Calculated properties

compound, symmetry, system, theory, remark, result, observed
ZnInSnN3 (100), Pnnm, -, DFT (r2SCAN), -, surface energy per unit area 0.78 J m⁻², -
Y8Ir, P-3m1, -, DFT-PBEsol, -, compression modulus 41 GPa, -
CoAl2O4 spinel, -, -, hybrid DFT (HSE06), -, largest site-resolved magnetic moment 2.50 μB; volume magnetization μ_0M 0.00 T; energy advantage of parallel spin alignment over the best alternative arrangement -10 meV per magnetic atom, "ordered moment 2.4 μB (spinel, powder, for Co, 1.6 K, zero-field 59Co NMR with measured hyperfine coupling)"
Ca3SiO (11-20), R-3m, -, DFT (r2SCAN), may be polar, surface energy per unit area 1.36 J m⁻², -
Ir2PtGe7, I4/mmm, (110) surface, DFT (r2SCAN), -, surface energy per unit area 0.76 J m⁻², -
Co3Ni2Ga, C2/m, -, DFT (r2SCAN), -, volume per atom 11.1 Å^3/atom, -
NaAu3TiTe4, P-43m, -, hybrid DFT (HSE06), -, theoretical band gap 1.48 eV, -
LuPd3, Pm-3m, (111) surface, r2SCAN+rVV10, -, E_vac − E_F 4.31 eV, -
KBiNiTeO6, Pc, -, r2SCANh, -, theoretical band gap 3.63 eV, -
K2BaO2, P-3m1, -, r2SCAN+rVV10, -, volume per atom 20.8 Å^3/atom, -
ZnBe2S3, Cc, -, "r2SCAN, averaged at 300 K, over all directions", -, average hole effective mass 1.06 m_e, -
LaAs2, P21/c, -, hybrid DFT (HSE06), -, theoretical band gap 0.41 eV, -
Ba4Zn4Ge19, R3c, P_{Ge} center, a hydrogen-like model (on r2SCAN's band mass), a hydrogen-like estimate, "depth of the P donor level below the CBM 0.01 eV; min(E_T − E_V, E_C − E_T) for the deepest defect level 0.01 eV", -
LiTlAgInS4, I-4, -, r2SCAN+rVV10, -, volume per atom 23.8 Å^3/atom, -
Sc2TiTa2N5 (01-12), R-3m, -, DFT (r2SCAN), -, E_vac − E_F 3.25 eV, -
Sc2O2S, P63/mmc, -, hybrid DFT (HSE06), -, theoretical lowest direct bandgap 3.76 eV; volumetric mass density 3.80 g/cm^3; signed distance to the hull of all other phases (positive above) -24 meV per atom, -
Ru4AlGe3, Pmmm, -, DFT (r2SCAN), -, net magnetization 0.00 μB/atom, -
Sr3As2O6, R-3, -, hybrid DFT (HSE06), -, theoretical band gap 4.70 eV, -
YRhAsO (001), P4/nmm, -, RPBE, -, ΔE_H (RPBE) -0.58 eV, -
ThSi, Pnma, -, r2SCAN+rVV10, -, compression modulus 101 GPa, -
Al3SbP2, Cmc21, -, r2SCAN+rVV10, -, lowest energy change on exchanging the positions of two dissimilar atoms 3.47 eV, -
Rh2IrS4, C2/m, (100) surface, "PET-MAD, on structures that it relaxed and DFT didn't", "on (100), next to Rh", "MLIP activation barrier E_a for H2 dissociation from the gas phase at MLIP-optimized geometries 0.28 eV; dissociation barrier of adsorbed H2 (MLIP, on MLIP-relaxed structures) 0.38 eV; transition-state energy for H2 dissociation (MLIP energies and geometries) 0.28 eV; MLIP energy of adjacent coadsorbed H2 fragments (MLIP-relaxed structures) -0.04 eV", -
NiPt3Sn4, P-3m1, -, DFT-PBEsol, -, rigidity modulus 50 GPa; Young's modulus of elasticity 134 GPa, -
Cs4Cd6S9, P-1, -, DFT (r2SCAN), -, theoretical lowest direct bandgap 2.36 eV, -
MnTa3S6, Cmc21, -, r2SCAN+rVV10, -, net magnetization 0.00 μB/atom, -
FeNi4Zn2B2As, P4/mbm, -, DFT (r2SCAN), -, volume per atom 10.7 Å^3/atom, -
YPaAs2, P4/nmm, -, DFT (r2SCAN), -, volumetric mass density 8.00 g/cm^3; signed distance to the hull of all other phases (positive above) 14 meV per atom; atomisation energy per atom 5.56 eV/atom; DOS at E_F 0.63 per eV per atom, -
NaYMgWO6, P21, -, r2SCAN+U, -, heat of formation -2.92 eV/atom, -
Zr5ZnSb2, I4/mcm, -, DFT (r2SCAN), -, compression modulus 117 GPa, -
V2W9Sn, I4/mmm, -, DFT (r2SCAN), -, rigidity modulus 118 GPa; Young's modulus of elasticity 304 GPa, -
LiAgMg2Pd(PO4)2(SO4), C2/c, "(110) surface plane, slab: large", r2SCAN+rVV10, -, CO adsorption energy E_ads from the exchange-correlation functional used in this trial -1.32 eV, -
CsTa2WTeSe3S2, Pmm2, -, DFT (r2SCAN), -, compression modulus 29 GPa, -